Computed values

Experimentally, Si (Fd-3m) has a volume of 20.02 Å³/atom (298 K, diffraction). According to PET-OMAD-S (machine-learned potential), simple cubic Si has a cell volume per atom of 15.8 Å³/atom. At the EAM (force field) level, Al6Ni (R-3m) (-1.2% biaxial strain parallel to (0001)) shows a cell volume per atom of 15.0 Å³/atom. According to PBEsol, F5LiMg5O3 (R3m) has a cell volume per atom of 11.1 Å³/atom. As measured, unstrained BrCu (F-43m) has a volume of 23.09 Å³/atom (diffraction). According to PET-OMAD-S (machine-learned potential), γ-BrCu (+1% biaxial strain parallel to (001)) has a cell volume per atom of 21.9 Å³/atom. At the r2SCAN level, Hf2S7SeSn2 (Cm) (uniaxially strained by +3% along [001]) shows a cell volume per atom of 24.2 Å³/atom. At the MACE-MPA-0 (machine-learned potential) level, MgCd2HgTe4 (Cm) (+1.2% uniaxial strain along [001]) shows a cell volume per atom of 36.5 Å³/atom. According to PBE, PbTe2Zn (P-4m2) has a cell volume per atom of 38.5 Å³/atom. At the GFN1-xTB (tight binding) level, CuPt-ordered In2PAs (R3m) (-1% uniaxial strain along [0001]) shows a cell volume per atom of 27.1 Å³/atom. At the MACE-MPA-0 (machine-learned potential) level, Cd2Se2SnTe (I4/mmm) shows a cell volume per atom of 26.9 Å³/atom. As measured, PbZrO3 (Pbam) has a volume of 14.27 Å³/atom (100 K, diffraction). At the BLYP level, cubic PbZrO3 (Pm-3m) shows a cell volume per atom of 15.2 Å³/atom. According to PBE+D3(BJ), CsMgF3 (Pm-3m) (+3% uniaxial strain along [111]) has a cell volume per atom of 15.2 Å³/atom. According to LAK, GaN2Y (P4/mmm) has a cell volume per atom of 12.9 Å³/atom. At the SevenNet-l3i5 (machine-learned potential) level, Bi2KLiO6 (R32) shows a cell volume per atom of 14.2 Å³/atom. At the PBE level, VNb2GeSi5 (I4mm) (at 3 GPa) shows a cell volume per atom of 14.2 Å³/atom. According to vdW-DF-cx, CaTe2Zn (R-3m) has a cell volume per atom of 27.8 Å³/atom. According to MACE-MPA-0 (machine-learned potential), B8CrW (C2/m) (+2.4% biaxial strain parallel to (001)) has a cell volume per atom of 8.4 Å³/atom. At the rigid-ion Morse (force field) level, BaCaO6Zr2 (Amm2) shows a cell volume per atom of 14.4 Å³/atom. When Sb (Pm-3m) at ambient pressure is measured, the volume is 31.55 Å³/atom (diffraction). At the AM05 level, Sb (Pm-3m) (at 1 GPa) shows a cell volume per atom of 28.5 Å³/atom. According to r2SCAN, Mn5Si3-type Si3Y5 (uniaxially strained by -0.5% along [0001]) has a cell volume per atom of 24.7 Å³/atom. At the vdW-DF2 level, Mg2SnSe2Te (P3m1) (at 1.5 GPa) shows a cell volume per atom of 26.8 Å³/atom. In experiments on FeTe (P63/mmc), the volume is 17.67 Å³/atom (diffraction). According to LAK, FeTe (P6_3/mmc) has a cell volume per atom of 21.7 Å³/atom. At the LDA level, ordered MoSe1.5Te0.5 (P3m1) (uniaxially strained by -0.5% along [11-20]) shows a cell volume per atom of 20.5 Å³/atom. At the CHGNet 0.3.0 (machine-learned potential) level, InSi (I-4m2) shows a cell volume per atom of 21.5 Å³/atom. Experimentally, Au3K2 (Immm) has a volume of 27.04 Å³/atom (diffraction). According to r2SCAN, Au3K2 (Immm) has a cell volume per atom of 27.1 Å³/atom. At the MACE-MPA-0+D3(BJ) (machine-learned potential) level, In4N5Y (Immm) shows a cell volume per atom of 13.1 Å³/atom. At the LDA level, N2SiZr (Pmmn) shows a cell volume per atom of 9.7 Å³/atom. According to r2SCAN, Br7Ga4 (R-3m) has a cell volume per atom of 32.0 Å³/atom. At the GFN1-xTB (tight binding) level, ZrS2 (Pca21) shows a cell volume per atom of 20.4 Å³/atom. According to PBE, Si3Ge (P-4m2) has a cell volume per atom of 21.1 Å³/atom. According to r2SCAN+rVV10, Cs2I6PbSn (P4/mmm) has a cell volume per atom of 48.4 Å³/atom. According to PBE, CdCu2 (I4/mmm) has a cell volume per atom of 14.8 Å³/atom. At the MEAM (force field) level, L12 NiPt3 (Pm-3m) shows a cell volume per atom of 14.1 Å³/atom.